First-principles data

crystal & space group & system & functional & remark & result & experiment \\
\hline
La3Mg3Ni2Au & Pnma & - & r²SCAN & - & mass per unit volume 6.45 g cm⁻³; signed distance to the hull of all other phases (positive above) 19 meV/atom; cohesive energy of the solid 3.66 eV/atom; DOS at E_F 0.62 per eV per atom & - \\
γ-CuI & F-43m & - & r²SCAN & - & average volume per atom 27.3 Å^3/atom & volume = 29.08 Å³/atom (diffraction) \\
LiInCO4 & Pnma & - & GGA-PBEsol & - & theoretical energy band gap 3.14 eV & - \\
PbRu₂La₂ & No. 65 & - & r²SCAN & - & mass per unit volume 8.87 g cm⁻³; cohesive energy of the solid 5.03 eV/atom; DOS at E_F 0.643 per eV per atom & - \\
HP-Bi2O3 & P31c & interstitial H & r2SCAN, against HSE06's band edges & - & deepest defect level measured from the nearest band edge 0.04 eV; donor energy level below the bottom of the conduction band 0.04 eV; H_i acceptor level above the VBM 2.59 eV & - \\
YIr3B2 & P6/mmm & - & r2SCAN+rVV10 & - & mass per unit volume 14.33 g cm⁻³; signed distance to the hull of all other phases (positive above) -42 meV/atom; cohesive energy of the solid 7.37 eV/atom; DOS at E_F 0.28 per eV per atom & - \\
Si: silicon with 2 Cu and 1 Si added, structure 0094c5 & - & - & PBEsol & - & relative energy (starting structure = 0) 1.46 eV & - \\
InP: the InP(110) surface with 2 O and 4 H added, and 1 P removed, structure 8cd503 & - & - & PBEsol & - & relative energy (starting structure = 0) 0.10 eV & - \\
K2PdP2 & Cmcm & - & HISS & - & theoretical HISS band gap 1.96 eV; theoretical E_g^dir − E_g (HISS) 0.25 eV & - \\
LaPdBi & F-43m & (100) surface, another cut & r2SCAN+rVV10 & may be polar & surface energy per unit area 1.04 J/m^2 & - \\
AlTlS₂ & No. 12 & - & HSE & - & theoretical energy band gap 3.31 eV & - \\
Pd₃As & No. 82 & - & r²SCAN & - & magnetic moment 0.00 μB per atom & - \\